hexagonal diplatinum silicide | DFT-LDA | density of states N(E) averaged over approximately E$_{F}$ ± 0.2 eV 0.212 states/eV per atom
SSeSn [#12], isolated sheet, layer count 2 | HSE06@PBE | calculated band gap E$_{g}$ 1.48 eV; vs experimental value: SSeSn (alloy, P-3m1): band gap = 1.59 eV (nanostructure, diffuse reflectance)
ordered Ba$_{0.5}$Sr$_{0.5}$Cd$_{2}$As$_{2}$ [#164], neutral cadmium-on-arsenic antisite defect (4-fold site), 30-atom cell, μ$_{i}$ = μ$_{i}$(pure element) | PBEsol+D3(BJ) (remark: doubtful: it includes the strain energy of another functional's geometry) | defect formation enthalpy ΔH$_{f}$ 2.76 eV
orthorhombic tridymite (SiO2) [C2221], Ga substituting for Si, 1 in 12 | r2SCAN meta-GGA | total spin magnetic moment of the cell 1 μB | highest spin magnetic moment among all atomic sites 0.156 μB
CaSiTe$_{3}$ [#160], isolated sheet, number of layers: 1 | rev-vdW-DF2 | E$_{f}$ -0.36 eV/atom
ordered GaP$_{0.8}$As$_{0.2}$ [#8] | DFT (PBEsol) | calculated band gap E$_{g}$ 1.36 eV; vs experimental value: GaP0.8As0.2 (alloy, F-43m): band gap = 2.2 eV (300 K)
TiS (titanium monosulfide) [#187] | DFT (PBEsol) (remark: doubtful: it includes the strain energy of another functional's geometry) | E$_{f}$ -1.64 eV/atom; vs experimental value: TiS (P63/mmc): formation enthalpy = -65 kcal/mol (298 K)
Bi$_{6}$SeTe$_{5}$ [#156] | DFT-LDA | calculated energy of the lowest unoccupied state relative to the highest occupied state 0.097 eV